First-principles data

- Ta$_2$SrO$_6$ (Pnma): r2SCAN phonon mean free path at 50% cumulative lattice thermal conductivity at 300 K (BTE, r2SCAN) 18.0 nm, directionally averaged lattice thermal conductivity κ$_l$ at 300 K for a monoisotopic composition (Peierls–Boltzmann equation, r2SCAN) 5.08 W/m·K, Γ$_{4ph}$/Γ$_{total}$ of heat-carrying phonons at 300 K (r2SCAN, BTE) 5 %
- Ba$_2$As (R$\bar{3}$m): r2SCAN+rVV10 mean atomic volume 50.4 A^3/atom [expt.: Ba2As (I4/mmm): volume 38.07 Å³/atom (diffraction)]
- Pt$_2$Sr$_2$SiP (P$\bar{6}$m2), wavelength: 633, thickness: 10: r2SCAN minimum plasma energy over polarizations 0.60 eV, reflectivity R(λ = 633 nm) 60 %, plasmonic quality factor −ε$_1$/ε$_2$ at 633 nm 0.95, lightness L* 81, colour coordinate a* 0.00, b* color value (+ yellow, − blue) 4
- MoIn$_6$O$_{12}$ (R$\bar{3}$), temperature: 300: Boltzmann equation in PET-MAD, on a structure that the potential relaxed and DFT didn't Tr(κ$_L$)/3 at 300 K (BTE, ML interatomic potential) 1.92 W/m·K, BTE-calculated κ$_{latt}$ in the direction of easiest heat flow at 300 K (ML interatomic potential) 2.44 W/m·K, smallest principal value of the MLIP-based BTE lattice thermal conductivity tensor at 300 K 1.65 W/m·K, ratio of maximum to minimum directional lattice thermal conductivity at 300 K from the Boltzmann transport equation with a machine learning interatomic potential 1.48, Tr(κ$_L$)/3 of the isotope-pure crystal at 300 K from the phonon Boltzmann equation with an ML interatomic potential 1.92 W/m·K, average phonon linewidth-to-frequency ratio at 300 K from the Boltzmann transport equation with a machine-learned interatomic potential 6.8 %
- Pb$_2$RbCsBr$_6$ (Pm): r2SCAN+rVV10, averaged at 300 K average effective mass of holes 0.32 m_0
- CsVTeO6 (Ima2): HSE06, of the electrons alone, at long wavelengths refractive index n 2.015, optical birefringence 0.083
- Ta$_4$Sn$_4$BaO$_{15}$ (Cm): r2SCAN formation energy from the elements -2.52 eV atom⁻¹
- Zn$_2$BaP$_2$ (I4/mmm): r2SCAN+rVV10 formation energy from the elements -0.83 eV atom⁻¹